DFT results

[PBEsol] gallium indium nitride GaInN2 [No. 115]: density = 6.627 g/cm³, mean distance to the nearest neighbour = 2.014 Å, lattice constant a = 3.337 Å, lattice constant c = 4.784 Å, mean distance from the In site to its 4 nearest neighbours = 2.140 Å
[PBEsol] K-Ba compound K3Ba [No. 225]: density = 1.556 g/cm³
[PBEsol] L12 Pd3Sn: density = 11.58 g/cm³, mean distance to the nearest neighbour = 2.810 Å, lattice constant a = 3.975 Å, mean distance from the Pd site to its 12 nearest neighbours = 2.810 Å [experiment: a = 3.978 Å (296 K, powder XRD)]
[r2SCAN] TiRuAl2 [F-43m]: density = 5.888 g/cm³, mean distance to the nearest neighbour = 2.649 Å, lattice constant a = 6.117 Å, mean distance from the Ti site to its 12 nearest neighbours = 2.785 Å
[PBEsol] AsPdSe [No. 198]: density = 7.693 g/cm³, mean distance to the nearest neighbour = 2.473 Å, lattice constant a = 6.080 Å, mean distance from the Pd site to its 6 nearest neighbours = 2.538 Å [experiment: a = 6.092 Å; AsPdSe (kalungaite, Pa-3): density = 7.59 g/cm³ (calculated from X-ray cell, natural mineral)]
[PBEsol] beta-lanthanum metal: density = 6.758 g/cm³, mean distance to the nearest neighbour = 3.641 Å, lattice constant a = 5.149 Å, mean distance from the La site to its 12 nearest neighbours = 3.641 Å [experiment: density = 6.15 g/cm³ (fcc, 293 K), a = 5.307 Å (β (fcc), 99.6% pure)]
[PBEsol] BLiO4Pb [No. 82]: density = 5.856 g/cm³, mean distance to the nearest neighbour = 1.633 Å, lattice constant a = 4.832 Å, lattice constant c = 7.020 Å, mean distance from the Pb site to its 4 nearest neighbours = 2.096 Å
[PBEsol] CsCl-type InPd: density = 10.70 g/cm³, mean distance to the nearest neighbour = 2.815 Å, lattice constant a = 3.250 Å, mean distance from the Pd site to its 8 nearest neighbours = 2.815 Å [experiment: a = 3.22 Å (CsCl type)]
[r2SCAN] alpha-elemental tin [No. 227], +2.25% biaxial strain in the (110) plane: density = 5.396 g/cm³, mean distance to the nearest neighbour = 2.863 Å, shortest distance from Sn to its first shell of neighbours = 2.863 Å, longest distance from Sn to its first shell of neighbours = 2.886 Å, strain normal to the (110) plane = -1.344 % [experiment: unstrained Sn (gray, Fd-3m): density = 5.76 g/cm³]
[PBEsol] cubic zinc monosulfide, -1.5% biaxial strain in the (001) plane: density = 4.277 g/cm³, mean distance to the nearest neighbour = 2.308 Å, shortest distance from S to its first shell of neighbours = 2.308 Å, longest distance from S to its first shell of neighbours = 2.308 Å [experiment: unstrained ZnS (sphalerite, F-43m): density = 4 g/cm³ (natural, 1.18 wt% Fe)]
[PBEsol] zirconium hafnium nitride ZrHfN2 [No. 166]: density = 10.68 g/cm³, mean distance to the nearest neighbour = 2.246 Å, lattice constant a = 3.192 Å, lattice constant c = 15.74 Å, mean distance from the Hf site to its 6 nearest neighbours = 2.230 Å
[PBEsol] Nb-Ru-Co compound NbRuCo2 [No. 123]: density = 10.35 g/cm³, mean distance to the nearest neighbour = 2.603 Å, lattice constant a = 3.691 Å, lattice constant c = 3.671 Å, mean distance from the Nb site to its 12 nearest neighbours = 2.605 Å
[PBEsol] LiAg2Si [Fm-3m]: density = 7.085 g/cm³, mean distance to the nearest neighbour = 2.673 Å, lattice constant a = 6.172 Å, mean distance from the Ag site to its 8 nearest neighbours = 2.673 Å
[PBEsol] L12 InPt3, -1.5% biaxial strain in the (001) plane: density = 18.48 g/cm³, mean distance to the nearest neighbour = 2.781 Å, shortest distance from In to its first shell of neighbours = 2.781 Å, longest distance from In to its first shell of neighbours = 2.829 Å, strain normal to the (001) plane = 1.853 % [experiment: unstrained InPt3 (yixunite, Pm-3m): density = 18.33 g/cm³ (given as specific gravity)]
[PBEsol] CaMgO2 [P4/mmm]: density = 3.401 g/cm³, mean distance to the nearest neighbour = 2.272 Å, mean distance from Ca to its 6 nearest neighbours = 2.274 Å, mean distance from Mg to its 6 nearest neighbours = 2.274 Å
[PBEsol] half-Heusler CdLiP: density = 4.531 g/cm³, mean distance to the nearest neighbour = 2.615 Å, lattice constant a = 6.040 Å, mean distance from the Cd site to its 4 nearest neighbours = 2.615 Å [experiment: a = 6.087 Å (experimental value quoted from Pearson's Handbook)]
[PBEsol] rock-salt scandium monoarsenide [No. 225], +1% biaxial strain in the (001) plane: density = 4.943 g/cm³, mean distance to the nearest neighbour = 2.697 Å, shortest distance from As to its first shell of neighbours = 2.697 Å, longest distance from As to its first shell of neighbours = 2.732 Å, strain normal to the (001) plane = -0.294 %
[PBEsol] Al-Co-Cu compound AlCoCu2 [No. 99]: density = 7.706 g/cm³, mean distance to the nearest neighbour = 2.424 Å, lattice constant a = 2.906 Å, lattice constant c = 5.436 Å, mean distance from the Al site to its 14 nearest neighbours = 2.630 Å
[PBEsol] TiNbMoAl [F-43m]: density = 6.841 g/cm³, mean distance to the nearest neighbour = 2.750 Å, lattice constant a = 6.350 Å, mean distance from the Al site to its 8 nearest neighbours = 2.750 Å [experiment: TiNbMoAl (bcc, Im-3m): density = 6.5 g/cm³]
[PBEsol] bcc elemental rubidium, +0.8% biaxial strain in the (001) plane (remark: doubtful: the k-mesh, or the interpolation on it, may be too coarse): density = 1.644 g/cm³, mean distance to the nearest neighbour = 4.823 Å, shortest distance from Rb to its first shell of neighbours = 4.823 Å, longest distance from Rb to its first shell of neighbours = 4.823 Å, strain normal to the (001) plane = -1.805 % [experiment: unstrained Rb (bcc, Im-3m): density = 1532 kg/m³, or 1.532 g/cm³ (293 K)]
[PBEsol] Al4As3Sb [No. 215]: density = 3.860 g/cm³, mean distance to the nearest neighbour = 2.499 Å, lattice constant a = 5.804 Å, mean distance from As to its 4 nearest neighbours = 2.484 Å, mean distance from Sb to its 4 nearest neighbours = 2.607 Å
[PBEsol] body-centered cubic elemental tantalum, +1% biaxial strain in the (001) plane: density = 16.87 g/cm³, mean distance to the nearest neighbour = 2.850 Å, shortest distance from Ta to its first shell of neighbours = 2.850 Å, longest distance from Ta to its first shell of neighbours = 2.850 Å, strain normal to the (001) plane = -1.226 % [experiment: unstrained Ta (Im-3m): density = 16.6 g/cm³ (bulk)]
[PBEsol] scandium aluminum nitride ScAlN2 [No. 123]: density = 4.182 g/cm³, mean distance to the nearest neighbour = 2.145 Å, mean distance from Sc to its 6 nearest neighbours = 2.149 Å, mean distance from Al to its 6 nearest neighbours = 2.149 Å
[PBEsol] C2SiW [No. 115]: density = 8.432 g/cm³, mean distance to the nearest neighbour = 1.933 Å, lattice constant a = 3.152 Å, lattice constant c = 9.354 Å, mean distance from the W site to its 4 nearest neighbours = 2.024 Å